Computed values

InAl2P2Sb (space group Imm2, no. 44), (010) surface, film thickness 12.4 Å by DFT (r2SCAN) => calculated Eg^dir 0.784 eV
LaAuO (space group P4/nmm) by DFT (r2SCAN) => calculated Eg^dir 0.987 eV
InSbTe4 (space group C2/m), (010) surface, 4.3 Å film by DFT-LDA (remark: doubtful: the gap is so narrow that the bands may be crossed or inverted) => calculated Eg^dir 0.275 eV
IrAsTe (space group Pca2_1, no. 29) by rev-vdW-DF2 => calculated Eg^dir 1.324 eV
BaAg2SiSe2Te2 (space group C2), (100) surface, 7.3 Å film by HISS => calculated Eg^dir 2.768 eV
BaSrCdPBi (space group Cmc21), (100) surface, 9.2 Å film by hybrid DFT (HSE06) => calculated Eg^dir 0.826 eV
Cu2SiSSe2 (space group Cmc2_1, no. 36), (100) surface, film thickness 5.7 Å by DFT (PBEsol) => calculated Eg^dir 1.450 eV
BaAgBi (space group P6_3/mmc, no. 194), (11-20) surface, film thickness 9.8 Å by HSEsol => calculated Eg^dir 0.792 eV
AgAlSe2 (space group R-3m, no. 166), (11-20) surface, film thickness 3.7 Å by TM => calculated Eg^dir 2.747 eV [observed: bulk AgAlSe2 (chalcopyrite, I-42d): band gap 2.55 eV]
Al2O3 (space group C2/c, no. 15), (010) surface, film thickness 11.5 Å by hybrid DFT (HSE06) => calculated Eg^dir 5.326 eV [observed: bulk Al2O3 (hR10, R-3c): band gap 8.7 eV (ceramic, >99% purity)]
orthorhombic perovskite CdSnO3, (001) surface, film thickness 11.0 Å by r²SCAN+rVV10 => calculated Eg^dir 1.366 eV [observed: bulk CdSnO3 (Pnma): optical gap 3.0 eV (at an unstated temperature)]
ordered Mg0.5Zn0.5Te (space group Pna2_1, no. 33), (010) surface, film thickness 8.9 Å by DFT (PBEsol) => calculated Eg^dir 2.410 eV
TlPtAsO6 (space group P312, no. 149), (11-20) surface, film thickness 7.6 Å by DFT (r2SCAN) => calculated Eg^dir 0.439 eV
Cd3Zn2S3Se2 (space group Imm2, no. 44), (100) surface, film thickness 6.0 Å by hybrid DFT (HSE06) => calculated Eg^dir 2.387 eV
SnGeIn4Te8 (space group C2/m, no. 12), free-standing 2D crystal, 2-layer slab by HISS => calculated Eg^dir 0.952 eV
GeO2 (space group Pnma, no. 62) by r²SCAN+rVV10 => calculated Eg^dir 3.860 eV [observed: GeO2 (rutile, P42/mnm): band gap 4.6 eV]